Computed values

Formula & Symmetry & System & Method & Remark & Result & expt. \\
\hline
TbB₄ & P4/mbm & - & rVV10 & - & volume per atom 10.3 A^3/atom & volume 10.22 Å³/atom (diffraction) \\
rock-salt NaCl & Fm-3m & - & DFT-LDA & - & formation enthalpy -1.98 eV/atom & formation enthalpy -411 kJ/mol, or -2.13 eV/atom (298 K, bomb calorimetry) \\
cubic BAs & F-43m & on the r2SCAN structure & RPA & - & bulk modulus B 142 GPa & bulk modulus 148 GPa (cubic) \\
CoF₂ & P4₂/mnm & - & HSE06+D3 & D3 may have made this false & formation enthalpy -2.49 eV/atom & formation enthalpy -157 kcal/mol (298 K) \\
zircon-type ErPO₄ & - & - & r2SCAN+D3 & without LO-TO splitting & highest-frequency Γ mode without LO–TO splitting 1073 cm^-1 & highest zone-centre phonon 1060 cm⁻¹ (single crystal, 295 K, polarised Raman scattering) \\
alpha-Mg3Bi2 & P-3m1 & - & LAK & - & volume per atom 29.1 A^3/atom & - \\
Zn₂MoO₄(SeO₃) & P2₁ & on the r2SCAN structure & hybrid DFT (HSE06) & - & theoretical Eg^dir 5.30 eV & - \\
K₃YF₆ & P2₁/c & - & DFT (PBE) & the highest of several in any direction & ωLO(Γ) 445 cm^-1 & - \\
tetragonal BaTiO3 & P4mm & - & RPBE & - & volume per atom 14.1 A^3/atom & volume 12.85 Å³/atom (diffraction) \\
rock-salt PdH & - & - & PBE0 & - & volume per atom 8.6 A^3/atom & volume 8.52 Å³/atom (diffraction) \\
hexagonal Ce₂O₃ & - & - & optB88-vdW & - & formation enthalpy -3.56 eV/atom & formation enthalpy -3.731 eV/atom (298 K) \\
perovskite TbMnO₃ & - & - & HSE06+D3 & in its own antiferromagnetic order; 4f moments left out & magnetic moment 0.00 Bohr magnetons per atom & - \\
orthorhombic KCN & Pmmn & - & DFT (r2SCAN) & - & atomization energy per atom 4.79 eV/atom & - \\
ScSI & Pmmn & - & B3LYP & it relaxed far from the starting structure & theoretical E_gap 3.29 eV & - \\
chalcopyrite ZnGeP₂ & - & - & OFR2 & - & formation enthalpy -0.25 eV/atom & formation enthalpy -0.251 eV/atom \\
Th₃N₄ & R3̄m & - & DFT (r2SCAN) & - & volume per atom 17.0 A^3/atom & volume 16.96 Å³/atom (diffraction) \\
Zr₂InC MAX phase & - & - & r2SCAN, Reuss's bound at 300 K & - & bulk modulus B 122 GPa & bulk modulus 127 GPa (MAX phase) \\
Ag₂MoO₄ & Fd3̄m & - & DFT (r2SCAN) & - & static dielectric constant ε0 10.0 & static permittivity 8.1 (polycrystal, microwave permittivity) \\
scheelite-type EuWO₄ & - & - & DFT-LDA & - & volume per atom 13.0 A^3/atom & - \\
α-CdSO₄ & Pmn2₁ & - & BLYP & - & lattice constant a 6.602 Å; lattice constant b 4.955 Å; length of lattice vector c 4.983 Å & a = 6.558, b = 4.698, c = 4.719 Å (diffraction, on the paper's own axes) \\
C15 ZrFe2 & Fd-3m & - & r2SCAN+D4 & - & bulk modulus B 136 GPa & bulk modulus 129 GPa (polycrystal, sound velocities) \\
K₂O₂ & Cmce & - & optB86b-vdW & - & formation enthalpy -1.23 eV/atom & formation enthalpy -496 kJ/mol, or -1.29 eV/atom (298 K) \\
CsGdZnTe3 & Cmcm & - & revPBE+D3 & - & volume per atom 35.0 A^3/atom & volume 35.98 Å³/atom (153 K, diffraction) \\
carlinite (Tl₂S) & - & - & SCAN & - & volume per atom 30.1 A^3/atom & volume 28.91 Å³/atom (diffraction) \\
wurtzite ZnO & P6₃mc & - & optB88-vdW & - & lattice constant a 3.262 Å; length of lattice vector c 5.278 Å & a = 3.249 Å \\
Heusler Ni₂NbAl & - & - & hybrid DFT (HSE06) & - & volume per atom 13.1 A^3/atom & - \\
PtTe & R3̄m & - & OFR2 & - & volume per atom 22.9 A^3/atom & volume 22.65 Å³/atom (diffraction) \\
M'-YTaO4 & P2/c & - & r2SCAN0 & - & lattice constant a 5.095 Å; lattice constant b 5.435 Å; length of lattice vector c 5.280 Å; beta 96.45 degrees & a = 5.109, c = 5.296 Å (powder, synchrotron X-ray diffraction, on the paper's own axes) \\
Ti₂GaN & P6₃/mmc & - & SCAN & - & volume per atom 12.8 A^3/atom & - \\
Ba2Cu3O4Cl2 & I4/mmm & - & r2SCAN+rVV10 & - & spin contribution to the Cu magnetic moment 0.63 μB & ordered moment 0.61 μB (for Cu, 5 K, neutron powder diffraction) \\
KPb₂Cl₅ & P2₁/c & - & HSE06+D3 & it relaxed far from the starting structure & theoretical Eg^dir 4.74 eV & band gap 4.79 eV (monoclinic) \\
rock-salt SrS & Fm3̄m & - & PET-OMATPES (a learned potential that was trained on r2SCAN), at its own relaxed structure and not DFT's & - & volume per atom 27.6 A^3/atom & volume 27.27 Å³/atom (diffraction) \\